DFT results

Crystal  Space group  Theory  Result  experiment
Ti3GeC2 MAX phase  -  PBE  bulk modulus B 175 GPa  bulk modulus 169 GPa (sound velocities)
potassium triniobate  Cmcm, orthorhombic  revTPSS  mean atomic volume 15.4 Å3/atom  volume 14.91 Å³/atom (diffraction)
rutile chromium dioxide  -  rVV10  mean atomic volume 9.7 Å3/atom  volume 9.50 Å³/atom (diffraction)
green phase Er211  -  RPBE  lattice parameter along the a axis 12.264 Å; lattice constant b 5.713 Å; c lattice constant 7.283 Å  a = 12.142, b = 5.646, c = 7.107 Å (diffraction, on the paper's own axes)